Calculated properties

| crystal | space group | theory | remark | cell volume per atom [A^3/atom] | experiment |
|---|---|---|---|---|---|
| MgPtIn | F-43m | r2SCAN | - | 21.0 | - |
| AuBaO2 | P6_3/mmc | PBEsol | - | 22.6 | - |
| Hf5ZrSn2Ge | Amm2 | PBEsol | - | 20.8 | - |
| BaCd2Rb2S2Se2 | Cm | PET-MAD-S 1.6 (machine-learned potential) | - | 32.7 | - |
| vacancy-ordered double perovskite Br6Cs2Sn | Fm-3m | PET-MAD-S 1.6+D3(BJ) (machine-learned potential) | - | 35.0 | - |
| Mo4Nb3W4 | C2/m | r2SCAN | - | 16.3 | - |
| CrRh10V | Cm | r2SCAN | - | 13.4 | - |
| Ge2V | I4/mmm | r2SCAN | - | 14.5 | - |
| BSe | P-3m1 | LDA | - | 16.0 | - |
| AlGaSSe2 | Cc | PET-OMAD-S (machine-learned potential) | - | 23.5 | - |
| Br4HgLi2 | I-4 | r2SCAN | - | 29.2 | - |
| Cu2HfSe4Tl2 | C2/m | PET-OMAD-S (machine-learned potential) | - | 22.2 | - |
| Ga4InP5 | I-4m2 | r2SCAN | - | 21.3 | - |
| FeSe2Tl | C2/m | r2SCAN | not the ground state; doubtful | 24.5 | volume = 25.75 Å³/atom (diffraction) |
| HfPtS8TiZr | P2/m | r2SCAN+D3(BJ) | - | 20.8 | - |
| Bi2Se3 | C2/m | PET-OMat-S+D3(BJ) (machine-learned potential) | - | 28.4 | Bi2Se3 (R-3m): volume = 28.38 Å³/atom (diffraction) |
| Ga4Mg3Sc8Zn | Pm-3m | PBEsol | - | 19.2 | - |
| Hf2MnRh | P4/mmm | PET-OMat-S (machine-learned potential) | - | 16.5 | - |
| CSi4Sn | Imm2 | PET-MAD-S 1.6 (machine-learned potential) | - | 18.4 | - |
| BiCuIn | F-43m | PBEsol | - | 23.1 | - |
| Ga3N2P | P31m | PBEsol | - | 14.0 | - |
| AlCo3Zr2 | P6_3/mmc | r2SCAN+rVV10 | - | 14.0 | - |
| AuI4K5 | I4/mmm | HSE06 | - | 44.7 | - |
| Ta5Mo3 | P4/mmm | MACE-MPA-0 (machine-learned potential) | - | 17.2 | - |
| V5W3 | Cmmm | MACE-MPA-0 (machine-learned potential) | - | 14.6 | - |
| BrC2CsN2Ni | I4/mmm | PBEsol | - | 20.0 | - |
| MoPt4 | I4/m | MEAM (force field) | - | 14.9 | - |
| Ga4TaNb3O16 | C2 | MACE-MPA-0 (machine-learned potential) | - | 11.1 | - |
| TaW | R3 | SG4 | - | 17.0 | - |
| CsKS2 | P-62m | r2SCAN | - | 35.8 | - |
| AgAlO4Zn2 | Fmm2 | r2SCAN | - | 12.2 | - |
| RuB | P63/mmc | PBEsol | - | 10.0 | - |